First-principles data

PET-OMat-S (machine-learned potential) run on WMn₂Ga (space group P4/mmm, tetragonal) finished: second-order elastic constant C44 = 94.58 GPa, polycrystalline Poisson's ratio ν (Hill average) = 0.312, longitudinal sound speed in the polycrystalline material = 5.480 km/s, transverse elastic wave velocity in the polycrystal = 2.864 km/s, θ_D from elastic constants = 405.7 K
r2SCAN run on TaCuZn₂ (space group P4mm, tetragonal), lithium on the zinc site (next to 4 Ta and 8 Zn), sublattice concentration 1/16 finished: N(E) within ~0.4 eV of E_F = 0.412 states/eV per atom
PBEsol run on Cu2HfTe3 (space group C2/m) finished: unit-cell parameter a = 20.06 Å, b lattice parameter = 4.009 Å, c lattice constant = 7.173 Å, crystallographic density D_x = 8.009 g/cm^3, nearest-neighbor distance averaged over all atoms = 2.608 Å, β angle of the conventional unit cell = 98.17 ° [experimental value: a = 20.188, b = 4.054, c = 7.216 Å (crystal structure determination, on the paper's own axes)]
HSEsol run on YIrZn (space group Cmcm, orthorhombic), (1 0 0) facet, 6.2-Å-thick slab finished: work function = 3.60 eV
GFN1-xTB (tight binding) run on InAl₅PAs₅ (space group Cm, monoclinic) finished: K_0 = 66 GPa
HISS run on Ti₈PbO₉ (space group R3m, rhombohedral), middle dopant pair finished: N(E) within ~0.4 eV of E_F = 0.176 states/eV per atom
SG4 run on Cu2Ga2SeTe3 (space group C2), neutral Ga-on-Cu antisite, 32-atom cell, from the pure elements (remark: doubtful: it includes the strain energy of another functional's geometry) finished: energy of formation = 1.16 eV
r2SCAN run on Ba₄Ga₃Ge (space group Pmm2, orthorhombic) finished: N(E) within ~0.4 eV of E_F = 0.804 states/eV per atom
LDA run on InGa₄AlSb₆ (space group P2, monoclinic), neutral gallium vacancy defect (site 1 of 2), 24-atom cell, μ_i = μ_i(pure element) (remark: doubtful: it includes the strain energy of another functional's geometry) finished: energy of formation = 2.12 eV
optB88-vdW run on MoGaO₄ (space group I4₁md, tetragonal), (1 1 0) facet, 4.6-Å-thick slab finished: magnetic moment per atom = 0.11 μ_B/atom
PBEsol run on Zr₄WZn₃ (space group P4/mmm, tetragonal) finished: N(E) within ~0.4 eV of E_F = 0.700 states/eV per atom
PBEsol run on Ti4Pd4Zn (space group I4/mmm) finished: formation energy per atom = -0.49 eV per atom